Computed values

PBEsol predicts that MoW$_2$Si$_3$Ge$_3$ [No. 5] has a volume of 14 Å3/atom.
PET-OMat-S (machine-learned potential) gives Si2CGe [Cm] a volume of 15 Å3/atom.
PBEsol predicts that NbInO$_4$ [No. 13] has a volume of 12 Å3/atom. In the lab, NbInO4 (P2/c) shows a volume of 11.96 Å³/atom (diffraction).
PBEsol gives PdSeS [No. 19] a volume of 20 Å3/atom.
EAM (force field) predicts that θ-CuAl$_2$ has a volume of 15 Å3/atom. When CuAl2 (I4/mcm) is measured, the volume is 14.96 Å³/atom (diffraction).
PBEsol predicts that B$_4$N$_3$P [No. 156] has a volume of 7 Å3/atom.
SevenNet-0 (machine-learned potential) predicts that Ni$_2$CoSi$_6$ [No. 71] has a volume of 13 Å3/atom.
PBEsol gives InAgCs$_2$Cl$_4$F$_2$ [No. 139] a volume of 25 Å3/atom.
PBEsol predicts that Pa2SO3 [Pn-3m] has a volume of 15 Å3/atom.
SevenNet-0 (machine-learned potential) predicts that CoFe$_3$Mn$_4$V$_4$Ti$_4$ [No. 107] has a volume of 12 Å3/atom.
PBEsol gives Au$_7$Pd [No. 225] a volume of 17 Å3/atom.
SevenNet-0 (machine-learned potential) gives MoGeSi [No. 63] a volume of 15 Å3/atom.
PBEsol gives ScAgGe [P-62m] a volume of 18 Å3/atom.
PBE predicts that GeZrO$_4$ [No. 125] has a volume of 11 Å3/atom. Measurements on GeZrO4 (I41/a) find a volume of 10.41 Å³/atom (diffraction).
PET-MAD-S 1.6 (machine-learned potential) predicts that KPtS6I [P312] has a volume of 28 Å3/atom.
PBE gives Cu$_4$Ni [No. 12] a volume of 12 Å3/atom.